K4Na2O6Te in P21/c, #14 by r2SCAN+rVV10 → volume per atom 15.1 Å^3/atom [experiment: volume = 15.38 Å³/atom (diffraction)]
(10-1)-oriented HfLi2S3 surface in C2/m, #12 by DFT (r2SCAN) → surface formation energy 0.47 J/m^2
Ta6Ga5 in P63/mmc, (10-10) surface by DFT (r2SCAN) → surface formation energy 2.28 J/m^2
LuCuO3 in Pnma by r2SCAN+U+rVV10 → shear modulus 73 GPa, tensile modulus 190 GPa
(10-12)-oriented Ca2O3Ra surface in P-3m1, #164 by DFT (r2SCAN) → surface formation energy 0.40 J/m^2
YScZn in P4/nmm by DFT-PBEsol (remark: the magnetic order is undecided) → net spin moment 0.17 μ_B/atom
Ag2InGaS4 in I-4 by derived from AMSET without the carriers' screening of phonons (r2SCAN's bands fitted to HSE06's, with spin-orbit coupling), and from the phonons' Boltzmann equation (r2SCAN) → figure of merit zT at 900 K and optimal hole doping, with κl scaled from its 300 K value 1.616
(3-1-21)-oriented Fe8Mn surface in R-3, #148 by DFT (r2SCAN) → surface formation energy 2.44 J/m^2
O4Zn2Zr in P4322, #95 by Boltzmann equation in r2SCAN → fractional contribution of intermode tunnelling to κph at T = 300 K from the phonon Boltzmann equation in r2SCAN 17.32 %, κph anisotropy ratio (max/min, 300 K, r2SCAN-BTE) 1.15, smallest principal value of the lattice thermal conductivity tensor at 300 K from the Boltzmann transport equation with r²SCAN 3.40 W/(m K), mean relative spectral width of the phonon modes at 300 K from Boltzmann transport theory at the r²SCAN level 4.43 %, average lattice thermal conductivity at 300 K (r2SCAN) 3.57 W/(m K)
H-phase AlCTi2 by DFT (r2SCAN) → shear modulus 124 GPa, tensile modulus 289 GPa [experiment: shear modulus = 118.8 GPa (polycrystal, 298 K, resonant ultrasound spectroscopy), Young's modulus = 277 GPa (MAX phase)]
(10-10)-oriented CGaNbSc surface in P-6m2, #187 by DFT (r2SCAN) → surface formation energy 1.72 J/m^2
tetragonal strontium magnesium tungstate by hybrid DFT (HSE06) → net spin moment 0.00 μ_B/atom